Computed values

[r2SCAN+D3(BJ)] Zr2Pt2Se7Te in P3m1, +1.5% strain applied along the [1-100] axis: calculated energy band gap = 0.00 eV
[HSE06 hybrid DFT] ZrRuNiMg in F-43m: calculated energy band gap = 0.00 eV
[DFT-LDA] VPd3Cu2 in P4/mmm: calculated energy band gap = 0.00 eV
[HSE06 hybrid DFT] wurtzite InP in P63mc, -1.6% strain applied along the [11-20] axis: calculated energy band gap = 1.39 eV [experimental value: InP (P63mc): band gap 1.42 eV (nanostructure, 300 K, photoluminescence)]
[optB86b-vdW] AlB3Sb3As in Cm: calculated energy band gap = 0.00 eV
[HSE06 hybrid DFT] InGa3BBi5 in R3m, at the lattice parameters of InGa3BSb5: calculated energy band gap = 0.00 eV
[HISS+SOC] Ag2Al2SSe3 in C2: calculated energy band gap = 2.96 eV
[HSE06 hybrid DFT] TiO3 in R-3c, at the lattice parameters of IrO3: calculated energy band gap = 0.00 eV
[DFT (PBEsol)] ZrCuIn2 in P4/mmm, at the lattice parameters of ZrAgIn2: calculated energy band gap = 0.00 eV
[HSE06 hybrid DFT] Na2ZnSiS2Se2 in Fmm2: calculated energy band gap = 2.12 eV
[HSE06 hybrid DFT] ilmenite CdSnO3 in R-3, +1.2% biaxial strain in the (10-10) plane: calculated energy band gap = 2.72 eV [experimental value: unstrained CdSnO3 (ilmenite, R-3): band gap 3.07 eV]
[r2SCAN-L] TiSi3O8 in P-4, at the lattice parameters of GeSi3O8: calculated energy band gap = 4.73 eV
[HSE06 hybrid DFT] NbW2Au3 in P4/mmm, on the lattice of NbW2Ir3: calculated energy band gap = 0.00 eV
[B1WC] InAl3N4 in Amm2, uniaxial strain ∥ [100]: -2.4%, transverse dimensions constant: calculated energy band gap = 3.09 eV
[DFT (PBEsol)] RaAu2Br6 in Immm, at the lattice parameters of RaAu2Cl6: calculated energy band gap = 0.00 eV
[DFT (PBEsol)] In3BN2As2 in Cm: calculated energy band gap = 0.00 eV